Computed values

Formula & Space group & Method & Result & experiment \\
\hline
rhombohedral CaO$_3$Ti & R$\bar{3}$ & r2SCAN & V/N 12 Å³/atom & CaO3Ti (Pnma): volume = 11.18 Å³/atom (diffraction) \\
orthorhombic AuIn$_5$La$_6$ & Immm & r2SCAN & intraband plasma frequency 2.42 eV; r.m.s. Fermi speed 2.83 ×10⁵ m/s; bulk resistivity × electron mean free path 27.3 ×10⁻¹⁶ Ω m²; smallest principal plasma frequency 2.29 eV; highest plasma frequency ω$_p$ in any direction 2.65 eV; ρλ along the most favorable axis 23.5 ×10⁻¹⁶ Ω m² & - \\
tetragonal Bi$_2$La$_2$Y & P4/mbm & r2SCAN+rVV10 & La 5d partial density of states at the Fermi level per eV per La atom 0.79; La 4f partial density of states at the Fermi level per eV per La atom 0.063; Y 4d partial density of states at the Fermi level per eV per Y atom 1.08; Bi 6s partial density of states at the Fermi level per eV per Bi atom 0.005; Bi 6p partial density of states at the Fermi level per eV per Bi atom 0.058 & - \\
Ba2CoSi2O7 & C2/c & HSE06 & calculated smallest direct gap 4.80 eV & - \\
vacancy-ordered double perovskite Cs2WCl6 & Fm-3m & r2SCAN+U+rVV10 & energy offset ΔE to the next same-spin valence band 0.01 eV & - \\
KAmPo2 & R-3m & r2SCAN+rVV10 & calculated SOC-corrected band gap 0.00 eV & - \\
hexagonal PPb$_3$Zr$_5$ & P6$_3$/mcm & r2SCAN & calculated SOC-corrected band gap 0.00 eV & - \\
Ca2(PO4)Br & Pbcm & r2SCAN shifted to the HSE06 gap & a-axis refractive index at 589 nm 1.80; RI at 589 nm (along b) 1.78; n (E ∥ c, λ = 589 nm) 1.78 & - \\
BaPd6Sb4 & P-6m2 & r2SCAN & unscreened Drude plasma energy 3.89 eV; minimum unscreened ħω_p over polarizations 3.55 eV; position of the lowest plasmon resonance 13.18 eV; LSPR quality factor −ε′/ε″ (λ = 633 nm) 0.49; solar energy absorption of an opaque layer 40 %; light transmittance τ$_v$ of a 10 nm layer 41 % & - \\
Zr3Rh2IrGa3 & P-62m & r2SCAN & absorptive part of the interband relative permittivity at 0.5 eV 78; absorptive part of the interband relative permittivity at 0.75 eV 33; absorptive part of the interband relative permittivity at 1 eV 22; absorptive part of the interband relative permittivity at 1.25 eV 16; absorptive part of the interband relative permittivity at 1.5 eV 11; absorptive part of the interband relative permittivity at 2 eV 21 & - \\
tetragonal CuHf$_4$Ru & P4/mmm & r2SCAN & Cu quadrupolar coupling magnitude 19.1 MHz; highest ν$_{NQR}$(Cu) 9.57 MHz & - \\
NbSiP & I4/mmm & r2SCAN & C$_{abs}$/V of a small sphere in water (400–700 nm) 12 μm²/μm³; C$_{abs}$/V of a small sphere in water (700–1350 nm) 5.2 μm²/μm³ & - \\
tetragonal Co$_3$La$_4$RuSi$_4$ & P$\bar{4}$m2 & r2SCAN & net spin moment 0.0 μB/atom & - \\
monoclinic CsGeOS$_2$Tl & C2/m & r2SCAN+rVV10 shifted to the HSE06 gap & long-wavelength refractive index 2.12; high-frequency dielectric constant 4.52; refractive index n (λ = 589 nm) 2.22; birefringence in the long-wavelength limit 0.159; Δn(589 nm) 0.173; Abbe number V$_d$ 15 & - \\
triclinic B$_9$Rb$_4$Se$_9$ & P$\bar{1}$ & r2SCAN shifted to the HSE06 gap & long-wavelength refractive index 2.03; high-frequency dielectric constant 4.11; refractive index n (λ = 589 nm) 2.11; birefringence in the long-wavelength limit 0.026; Δn(589 nm) 0.030; Abbe number V$_d$ 16 & - \\
Hf2RuAu3 & P4mm & r2SCAN & E$_{form}$ -0.6 eV atom⁻¹ & - \\